When Pt8GeSi7 (space group Pm, No. 6) is calculated with PBE, the mass per unit volume is 12.19 g/cc, the mean nearest-neighbour (NN) spacing is 2.441 Å, the length of lattice vector a is 5.681 Å, the b lattice parameter is 3.638 Å, the length of lattice vector c is 12.06 Å and the lattice parameter β (conventional cell) is 90.06 degrees.
We ran PBE on SnGaTa6 (space group P-6m2, No. 187) and found that its mass per unit volume is 14.36 g/cc, its mean nearest-neighbour (NN) spacing is 2.876 Å, its length of lattice vector a is 5.931 Å, its length of lattice vector c is 4.837 Å and its mean distance between the tantalum site and the 12 closest atoms is 2.961 Å.
When VTaO5 (space group I4mm, No. 107) is calculated with PBEsol, the mass per unit volume is 4.357 g/cc, the mean nearest-neighbour (NN) spacing is 1.799 Å, the length of lattice vector a is 5.094 Å, the length of lattice vector c is 9.163 Å and the mean distance between the vanadium site and the 5 closest atoms is 1.791 Å.
We ran PBE on Li3SrAlTe4 (space group P-43m) (+2% biaxial strain in the (001) plane) and found that its mass per unit volume is 3.670 g/cc, its mean nearest-neighbour (NN) spacing is 2.809 Å, its minimum first-shell coordination distance d_min of Al is 2.672 Å, its longest Al–neighbour distance in the first coordination sphere is 2.672 Å and its strain perpendicular to the (001) plane is -1.926 %.
In the lab, Ga4Cr (Im-3m) shows a = 5.64 Å (PtHg4 type). We ran PBEsol on Ga4Cr (space group Im-3m, No. 229) and found that its mass per unit volume is 6.287 g/cc, its mean nearest-neighbour (NN) spacing is 2.421 Å, its length of lattice vector a is 5.591 Å and its mean distance between the chromium site and the 8 closest atoms is 2.421 Å.
Experiment gives Al2O3 (C2/m) a density of 3.56 g/cm³ (θ, monoclinic) and a = 11.86, c = 5.63 Å (powder, X-ray diffraction, on the paper's own axes). When theta-Al2O3 is calculated with PBEsol, the mass per unit volume is 3.593 g/cc, the mean nearest-neighbour (NN) spacing is 1.791 Å, the length of lattice vector a is 11.81 Å, the b lattice parameter is 2.919 Å, the length of lattice vector c is 5.634 Å and the lattice parameter β (conventional cell) is 104.1 degrees.
As measured, RuSb2 (Pnnm) has a density of 9.18 g/cm³ (loellingite, 298 K) and a = 5.951, b = 6.674, c = 3.179 Å (diffraction, on the paper's own axes). When marcasite-type RuSb2 (space group Pnnm) is calculated with PBE, the mass per unit volume is 8.717 g/cc, the mean nearest-neighbour (NN) spacing is 2.653 Å, the length of lattice vector a is 6.025 Å, the b lattice parameter is 6.752 Å, the length of lattice vector c is 3.227 Å and the mean distance between the antimony site and the 4 closest atoms is 2.734 Å.
Experimentally, GaCuO2 (R-3m) has a density of 6.034 g/cm³ (X-ray). When 2H-GaCuO2 (space group P6_3/mmc, No. 194) is calculated with PBEsol, the mass per unit volume is 6.270 g/cc, the mean nearest-neighbour (NN) spacing is 1.882 Å, the length of lattice vector a is 2.974 Å, the length of lattice vector c is 11.43 Å and the mean distance between the gallium site and the 6 closest atoms is 1.993 Å.
We ran PBEsol on PbLiSi (space group P6_3/mmc, No. 194) and found that its mass per unit volume is 6.486 g/cc, its mean nearest-neighbour (NN) spacing is 2.880 Å, its length of lattice vector a is 4.931 Å, its length of lattice vector c is 5.891 Å and its mean distance between the silicon site and the 11 closest atoms is 3.060 Å.
When half-Heusler PtTiGe (space group F-43m, No. 216) ([001] axis strained uniaxially by +1.6%) is calculated with PBE, the mass per unit volume is 9.727 g/cc, the mean nearest-neighbour (NN) spacing is 2.596 Å, the minimum first-shell coordination distance d_min of Ti is 2.596 Å, the longest Ti–neighbour distance in the first coordination sphere is 2.596 Å and the mean transverse normal strain is -0.606 %.
We ran PBE on Ga2NAs (space group P-4m2) and found that its mass per unit volume is 5.579 g/cc, its mean nearest-neighbour (NN) spacing is 2.195 Å, its length of lattice vector a is 3.675 Å, its length of lattice vector c is 10.07 Å and its mean distance between the nitrogen site and the 4 closest atoms is 2.078 Å.
When HfSi (Pnma) is measured, the density is 10.27 g/cm³ (FeB type) and a = 6.889, b = 3.772, c = 5.223 Å (diffraction, on the paper's own axes). When FeB-type HfSi (space group Pnma, No. 62) is calculated with PBE, the mass per unit volume is 10.00 g/cc, the mean nearest-neighbour (NN) spacing is 2.591 Å, the length of lattice vector a is 6.895 Å, the b lattice parameter is 3.793 Å, the length of lattice vector c is 5.246 Å and the mean distance between the hafnium site and the 7 closest atoms is 2.758 Å.
When Al5GaP6 (space group P3m1, No. 156) is calculated with PBEsol, the mass per unit volume is 2.647 g/cc, the mean nearest-neighbour (NN) spacing is 2.364 Å, the length of lattice vector a is 3.857 Å, the length of lattice vector c is 19.01 Å and the mean distance between the phosphorus site and the 4 closest atoms is 2.367 Å.
When InLiCs2Br6 (space group P4/mmm, No. 123) (ordered P4/mmm structure with 33% unlike-atom pairs) is calculated with PBE, the mass per unit volume is 4.025 g/cc and the mean nearest-neighbour (NN) spacing is 2.910 Å.
We ran PBEsol on Na2ScBiSb (space group P4/nmm) and found that its mass per unit volume is 4.633 g/cc, its mean nearest-neighbour (NN) spacing is 3.043 Å, its length of lattice vector a is 4.235 Å, its length of lattice vector c is 16.85 Å and its mean distance between the scandium site and the 12 closest atoms is 3.630 Å.
We ran PBEsol on AgCsGe2Cl6 (space group P4/mmm, No. 123) and found that its mass per unit volume is 3.687 g/cc, its mean nearest-neighbour (NN) spacing is 2.739 Å, its length of lattice vector a is 5.122 Å, its length of lattice vector c is 10.28 Å and its mean distance between the silver site and the 12 closest atoms is 3.496 Å.
Experimentally, ZrO2 (monoclinic, P21/c) has a density of 5.89 g/cm³ (298 K). We ran PBE on anatase-type ZrO2 (space group I4_1/amd, No. 141) and found that its mass per unit volume is 4.674 g/cc, its mean nearest-neighbour (NN) spacing is 2.084 Å, its length of lattice vector a is 4.032 Å, its length of lattice vector c is 10.77 Å and its mean distance between the zirconium site and the 6 closest atoms is 2.111 Å.
When HfN (Fm-3m) is measured, the density is 14 g/cm³ (theoretical density). We ran PBE on HfN (space group P-6m2) and found that its mass per unit volume is 13.18 g/cc, its mean nearest-neighbour (NN) spacing is 2.308 Å, its length of lattice vector a is 3.100 Å, its length of lattice vector c is 2.914 Å and its mean distance between the hafnium site and the 6 closest atoms is 2.308 Å.
When NaLiTa2O6 (space group Pmm2) is calculated with PBE, the mass per unit volume is 6.384 g/cc, the mean nearest-neighbour (NN) spacing is 2.013 Å, the length of lattice vector a is 3.968 Å, the b lattice parameter is 7.954 Å, the length of lattice vector c is 4.021 Å and the mean distance between the sodium site and the 12 closest atoms is 2.822 Å.
In experiments on Cu2ZnSnS4 (tetragonal, I-4), the density is 4.49 g/cm³ (directly measured density). We ran PBEsol on Cu2ZnSnS4 (space group Pmn21) and found that its mass per unit volume is 4.680 g/cc, its mean nearest-neighbour (NN) spacing is 2.300 Å, its length of lattice vector a is 7.569 Å, its b lattice parameter is 6.573 Å, its length of lattice vector c is 6.268 Å and its shortest distance between tin and a neighbouring atom is 2.431 Å.
When vacancy-ordered double perovskite Rb2SeBr6 (space group Fm-3m) is calculated with r2SCAN, the mass per unit volume is 4.040 g/cc, the mean nearest-neighbour (NN) spacing is 2.846 Å, the length of lattice vector a is 10.62 Å and the mean distance between the rubidium site and the 12 closest atoms is 3.757 Å.
When Co3RuN (space group C2, No. 5) is calculated with PBE, the mass per unit volume is 8.763 g/cc, the mean nearest-neighbour (NN) spacing is 1.875 Å, the length of lattice vector a is 6.905 Å, the b lattice parameter is 7.265 Å, the length of lattice vector c is 4.417 Å and the lattice parameter β (conventional cell) is 93.32 degrees.
We ran PBE+D3(BJ) on Mg2PCl (space group R3m, No. 160) and found that its mass per unit volume is 1.958 g/cc, its mean nearest-neighbour (NN) spacing is 2.451 Å, its length of lattice vector a is 4.218 Å, its length of lattice vector c is 19.00 Å and its mean distance between the chlorine site and the 3 closest atoms is 2.612 Å.
In experiments on GeO2 (phase not stated), the density is 4.25 g/cm³. We ran PBE on GeO2 (space group C2/m) and found that its mass per unit volume is 5.124 g/cc, its mean nearest-neighbour (NN) spacing is 1.818 Å, its length of lattice vector a is 11.33 Å, its b lattice parameter is 3.738 Å, its length of lattice vector c is 6.644 Å and its lattice parameter β (conventional cell) is 105.5 degrees.
We ran rev-vdW-DF2 on ZrWSe3Te (space group P3m1, No. 156) and found that its mass per unit volume is 7.404 g/cc, its mean nearest-neighbour (NN) spacing is 2.660 Å, its length of lattice vector a is 3.550 Å, its length of lattice vector c is 13.14 Å and its mean distance between the zirconium site and the 6 closest atoms is 2.682 Å.
When Ta (cubic, Im-3m) is measured, the density is 16.6 g/cm³. When Ta (space group I4/mmm, No. 139) is calculated with PBE, the mass per unit volume is 16.13 g/cc, the mean nearest-neighbour (NN) spacing is 2.798 Å, the length of lattice vector a is 2.798 Å, the length of lattice vector c is 4.760 Å and the mean distance between the tantalum site and the 12 closest atoms is 2.996 Å.
As measured, HfSiO4 (hafnon (zircon type), I41/amd) has a density of 6.97 g/cm³. When HfSiO4 (space group P2, No. 3) is calculated with PBEsol, the mass per unit volume is 4.495 g/cc, the mean nearest-neighbour (NN) spacing is 1.718 Å, the length of lattice vector a is 5.593 Å, the b lattice parameter is 5.796 Å, the length of lattice vector c is 9.386 Å and the lattice parameter β (conventional cell) is 99.71 degrees.
When Sn2LaNaO6 (space group I-42m, No. 121) is calculated with PBEsol, the mass per unit volume is 6.387 g/cc, the mean nearest-neighbour (NN) spacing is 2.144 Å, the length of lattice vector a is 5.604 Å, the length of lattice vector c is 8.202 Å and the mean distance between the sodium site and the 20 closest atoms is 3.103 Å.
Measurements on Al2CaSi2 (P-3m1) find a = 4.137, c = 7.131 Å (trigonal Al2CaSi2-type, 298 K, single crystal X-ray diffraction). When Al2CaSi2 (space group P-3m1, No. 164) is calculated with PBE, the mass per unit volume is 2.352 g/cc, the mean nearest-neighbour (NN) spacing is 2.620 Å, the length of lattice vector a is 4.157 Å, the length of lattice vector c is 7.085 Å and the mean distance between the calcium site and the 6 closest atoms is 3.042 Å.
We ran PBE+D3(BJ) on In4Se3S (space group P3m1) (remark: doubtful) and found that its mass per unit volume is 5.356 g/cc and its length of lattice vector c is 16.41 Å.
When FeNbSb (space group F-43m, No. 216) ([001] axis strained uniaxially by +3%) is calculated with PBEsol, the mass per unit volume is 8.645 g/cc, the mean nearest-neighbour (NN) spacing is 2.566 Å, the minimum first-shell coordination distance d_min of Sb is 2.566 Å, the longest Sb–neighbour distance in the first coordination sphere is 2.566 Å and the mean transverse normal strain is -0.670 %.
When Zn6S2SeTe3 (space group Cm) is calculated with LDA, the mass per unit volume is 5.488 g/cc, the mean nearest-neighbour (NN) spacing is 2.401 Å, the length of lattice vector a is 14.98 Å, the b lattice parameter is 4.029 Å, the length of lattice vector c is 9.570 Å and the lattice parameter β (conventional cell) is 105.9 degrees.